ScInSe2 in R-3m, No. 166 by r²SCAN+rVV10 -> atomic volume 25.1 Å³/atom
Tl2In10Sn3Te19 in C2 by r²SCAN+rVV10 -> atomic volume 35.6 Å³/atom
Hf8C4N3 in C2/m, No. 12 by r2SCAN -> atomic volume 12.9 Å³/atom
beta-Bi2O3 by PBEsol -> atomic volume 16.9 Å³/atom; vs experiment: volume 16.88 Å³/atom (diffraction)
Li2CuSb in F-43m, No. 216 by r²SCAN+rVV10 -> atomic volume 15.4 Å³/atom
NaLaAlSbO6 in R3, No. 146 by r2SCAN -> atomic volume 11.3 Å³/atom
CaGeBi in Cmcm, No. 63 by rev-vdW-DF2 -> atomic volume 27.2 Å³/atom
Zr4N3 in P4/mmm, No. 123 by PBEsol -> atomic volume 13.5 Å³/atom
Bi(OH)Te·2H2O in Cm, No. 8 by optB86b-vdW -> atomic volume 14.4 Å³/atom
Ge5Sb2Te8 in P-3m1 by r²SCAN+rVV10 -> atomic volume 28.4 Å³/atom
InNb3S6 in P6322, No. 182 by r2SCAN -> atomic volume 19.8 Å³/atom
SrZnO2 in Pnma by r²SCAN+rVV10 -> atomic volume 13.6 Å³/atom; vs experiment: volume 13.90 Å³/atom (diffraction)
Pb2SiAs in R-3m, No. 166 by optB86b-vdW -> atomic volume 27.6 Å³/atom
GaAlSb2 in P-4m2, No. 115 by r2SCAN -> atomic volume 29.2 Å³/atom
Ga2Ge2S7 in Imm2, No. 44 by r²SCAN+rVV10 -> atomic volume 21.9 Å³/atom
Ti3O4(TeO3)2 in P-1, No. 2 by HSE06 -> atomic volume 12.1 Å³/atom
Zn4In3AlP4Te4 in R3m, No. 160 by r2SCAN -> atomic volume 26.3 Å³/atom
NaLiMo2O2Br2F8 in P-1, No. 2 by rev-vdW-DF2 -> atomic volume 16.6 Å³/atom
half-Heusler TiIrSb by optB86b-vdW -> atomic volume 19.3 Å³/atom
Fe3NiPbSb12 in R-3, No. 148, spin-unpolarized by r2SCAN -> atomic volume 22.6 Å³/atom
BaCuGe in P63/mmc, No. 194 by PBEsol -> atomic volume 25.0 Å³/atom
RbPbNb3MoO12 in Cm, No. 8 by r2SCAN -> atomic volume 14.2 Å³/atom
Be16BC7 in Fm-3m, No. 225 by r2SCAN -> atomic volume 6.9 Å³/atom
Bi2O2S in Pnnm by r2SCAN -> atomic volume 18.1 Å³/atom
Zn3TeS2 in Cc, No. 9 by r2SCAN -> atomic volume 22.3 Å³/atom
Hg2GeSe4 in I-4, No. 82 by r²SCAN+rVV10 -> atomic volume 26.4 Å³/atom; vs experiment: volume 25.93 Å³/atom (diffraction)
In16O17 in Cm, No. 8 by r²SCANh -> atomic volume 17.8 Å³/atom
Al6N5 in P3m1, No. 156 by r2SCAN -> atomic volume 11.1 Å³/atom
Zr6PtPb in F4132 by r2SCAN -> atomic volume 21.5 Å³/atom
LiH in F-43m, No. 216 by r2SCAN -> atomic volume 9.9 Å³/atom; vs experiment: LiH (Fm-3m): volume 8.45 Å³/atom (diffraction)
AlV3O6F2 in Pmma, No. 51 by r²SCAN+U -> atomic volume 10.0 Å³/atom
KVMoO6 in R3m by r²SCAN+rVV10 -> atomic volume 12.8 Å³/atom